Si-site Al (site 5 of 7) in 21R-SiC (14.3% Al doping) was studied in r2SCAN+D3(BJ), where its calculated largest energy gap near the Fermi level equals 1.305 eV and its calculated energy gap between occupied and unoccupied states equals 0.000 eV. When undoped SiC (21R, R3m) is measured, the band gap is 2.86 eV (exciton energy gap, at 4.2 or 6 K).

A substitutional P impurity in diamond cubic Si (3.12% P doping) was studied in PW91, where its calculated largest energy gap near the Fermi level equals 0.611 eV and its calculated energy gap between occupied and unoccupied states equals 0.000 eV. In experiments on undoped Si (diamond structure, Fd-3m), the band gap is 1.1 eV (0 K).

As-site P (site 1 of 4) in ordered AlAs₀.₈Sb₀.₂ (space group Cm) (sublattice concentration 1/12) was studied in PBE, where its calculated largest energy gap near the Fermi level equals 0.674 eV and its calculated energy gap between occupied and unoccupied states equals 0.674 eV.

Within HSE06@PBE, a neutral S-on-Te antisite defect in ordered InTe₀.₂₅Se₀.₅S₀.₂₅ (space group P3m1) (32 atoms/cell) is found to have a calculated largest energy gap near the Fermi level of 0.873 eV and a calculated energy gap between occupied and unoccupied states of 0.873 eV.

Within AM05+U, Si-site Ge in epsilon-FeSi (sublattice concentration 1/16) is found to have a calculated largest energy gap near the Fermi level of 0.702 eV and a calculated energy gap between occupied and unoccupied states of 0.702 eV. Measurements on undoped FeSi (B20 (ε), P213) find a band gap of 0.05 eV.

Li₃Ag₃Cl₅Br (space group P3m1) was studied in HSE06@PBE, where its calculated largest energy gap near the Fermi level equals 2.859 eV and its calculated energy gap between occupied and unoccupied states equals 2.859 eV.

An ultrathin sheet of ScBiSb₂Te₆ was studied in HSE06, where its calculated largest energy gap near the Fermi level equals 1.245 eV and its calculated energy gap between occupied and unoccupied states equals 1.245 eV.

A neutral B vacancy (next to 3 N and 1 P) in B2NP (space group R3m) (28-atom cell) was studied in WC, where its calculated largest energy gap near the Fermi level equals 0.346 eV and its calculated energy gap between occupied and unoccupied states equals 0.000 eV.

Within PBE+D3(BJ), Br substituting for S in Ga4TeSSe2 (space group P3m1) (1 in 4) is found to have a calculated largest energy gap near the Fermi level of 0.358 eV and a calculated energy gap between occupied and unoccupied states of 0.000 eV.

Within revPBE+D3(BJ), In₂AlN₃ (space group Cmc2₁) is found to have a calculated largest energy gap near the Fermi level of 0.627 eV and a calculated energy gap between occupied and unoccupied states of 0.627 eV.

Within HSE06@PBE, Rb-site K in Rb₂SnF₆ (space group P-3m1) (sublattice concentration 1/6) is found to have a calculated largest energy gap near the Fermi level of 7.846 eV and a calculated energy gap between occupied and unoccupied states of 7.846 eV.

Ge-site Ga in MgGeN₂ (space group P3m1) (ε_biaxial = +1.6%, strain plane (0001) in the ordered-cell basis, Ga doping level 25%) was studied in PBE+D3, where its calculated largest energy gap near the Fermi level equals 0.644 eV and its calculated energy gap between occupied and unoccupied states equals 0.000 eV. In the lab, MgGeN2 (Pna21) shows a band gap of 4.28 eV (film, optical transmittance).

Within r2SCAN, As-site Te (site 4 of 5) in Ga₅AlPAs₅ (space group P3m1) (20% Te doping) is found to have a calculated largest energy gap near the Fermi level of 0.525 eV and a calculated energy gap between occupied and unoccupied states of 0.000 eV.

Within HSE06@PBE, the neutral O vacancy (site 3 of 3) in Sr₂HfO₄ (space group P4₂/ncm) (28 atoms/cell) is found to have a calculated largest energy gap near the Fermi level of 2.870 eV and a calculated energy gap between occupied and unoccupied states of 1.642 eV.

Within HSE06@PBE, Ge-site C (site 1 of 2) in ordered Sn₀.₅Ge₀.₅Te (space group R3m) (sublattice concentration 1/8) is found to have a calculated largest energy gap near the Fermi level of 0.336 eV and a calculated energy gap between occupied and unoccupied states of 0.336 eV.

rutile TiO2 (space group P42/mnm) was studied in HSE06, where its calculated largest energy gap near the Fermi level equals 3.376 eV and its calculated energy gap between occupied and unoccupied states equals 3.376 eV. Experimentally, it has a band gap of 3.0 eV (rutile, direct).

Within mBJ, Ge substituting for B (site 4 of 4) in B6P5N (space group Cm) (1 in 24) is found to have a calculated largest energy gap near the Fermi level of 1.821 eV and a calculated energy gap between occupied and unoccupied states of 0.000 eV.

Within PBE, GaAlN2 (space group Pmc21) is found to have a calculated largest energy gap near the Fermi level of 3.064 eV and a calculated energy gap between occupied and unoccupied states of 3.064 eV.

Sr-site Na in SrInAs (space group P3m1) (25% Na doping) was studied in PBE, where its calculated largest energy gap near the Fermi level equals 0.266 eV and its calculated energy gap between occupied and unoccupied states equals 0.000 eV.

Within HSE06@PBE, N-site C in Ge₂SiN₄ (space group I-42d) (sublattice concentration 1/16) (remark: doubtful) is found to have a calculated largest energy gap near the Fermi level of 2.256 eV.

Within GFN1-xTB (tight binding), a neutral S vacancy (site 2 of 4) in W3MoS8 (space group Imm2) (24-atom cell) is found to have a calculated largest energy gap near the Fermi level of 0.280 eV and a calculated energy gap between occupied and unoccupied states of 0.280 eV. In the lab, Mo0.25W0.75S2 (alloy, P63/mmc) shows a band gap of 2.27 eV (1 layer, 300 K, scanning tunnelling spectroscopy).

A neutral Mo-on-W antisite defect in ordered W₀.₅Mo₀.₅S₂ (space group P-3m1) (48 atoms/cell) was studied in HSEsol, where its calculated largest energy gap near the Fermi level equals 1.329 eV and its calculated energy gap between occupied and unoccupied states equals 1.329 eV. In experiments on undoped W0.5Mo0.5S2 (alloy, P63/mmc), the band gap is 1.4 eV (photoluminescence at ambient conditions).

Within LDA (VWN), Se-site I (next to 6 Sb) in Sc₂GeSb₂Se₇ (space group P-3m1) (14.3% I doping) is found to have a calculated largest energy gap near the Fermi level of 0.497 eV and a calculated energy gap between occupied and unoccupied states of 0.000 eV.

CsBa₂PI₂ (space group P-6m2) was studied in PBE0, where its calculated largest energy gap near the Fermi level equals 2.469 eV and its calculated energy gap between occupied and unoccupied states equals 2.469 eV.

InGa7Se8 (space group P3m1) was studied in LDA, where its calculated largest energy gap near the Fermi level equals 0.474 eV and its calculated energy gap between occupied and unoccupied states equals 0.474 eV.

As-site Se in CuAu-ordered GaP₀.₅As₀.₅ (12.5% Se doping) was studied in PBEsol, where its calculated largest energy gap near the Fermi level equals 0.934 eV and its calculated energy gap between occupied and unoccupied states equals 0.000 eV. In the lab, undoped GaP0.5As0.5 (alloy, F-43m) shows a band gap of 2.0 eV (300 K).

A neutral Hg-on-Zn antisite defect (site 1 of 4) in ordered Hg₀.₂Zn₀.₈Te (space group Cm) (30 atoms/cell) was studied in PBE0@PBE (remark: doubtful), where its calculated largest energy gap near the Fermi level equals 1.711 eV.

Y2CdS4 (space group I41/amd) was studied in AM05, where its calculated largest energy gap near the Fermi level equals 1.030 eV and its calculated energy gap between occupied and unoccupied states equals 1.030 eV.

Within PBEsol, ordered Sc₀.₄In₀.₂Al₀.₄N (space group R-3m) is found to have a calculated largest energy gap near the Fermi level of 1.397 eV and a calculated energy gap between occupied and unoccupied states of 1.397 eV.

ordered Sn₀.₅Ge₀.₅O₂ (space group Pmn2₁) was studied in HSE06@PBE, where its calculated largest energy gap near the Fermi level equals 2.492 eV and its calculated energy gap between occupied and unoccupied states equals 2.492 eV.

K-site Ba (9-fold site) in K₄HgP₂ (space group R-3m) (+0.8% equibiaxial strain parallel to (0001), Ba doping level 25%) was studied in PBEsol (remark: doubtful: the moment doesn't fit the electron count, so bands are partly filled on this k-mesh), where its calculated largest energy gap near the Fermi level equals 0.577 eV and its calculated energy gap between occupied and unoccupied states equals 0.000 eV.

ordered Ba₀.₅Sr₀.₅TiO₃ (space group Pm) was studied in HSE06, where its calculated largest energy gap near the Fermi level equals 3.257 eV and its calculated energy gap between occupied and unoccupied states equals 3.257 eV. Experimentally, Ba0.5Sr0.5TiO3 (alloy, Pm-3m) has an optical gap of 3.96 eV (film).